How well do first-principles methods describe C22H10Br2F4 (P-1)?

### Volume
| source | value | notes |
|---|---|---|
| r2SCAN+rVV10 | 11.1 Å³/atom | calculated |
| experiment | 11.58 Å³/atom | 150 K, diffraction |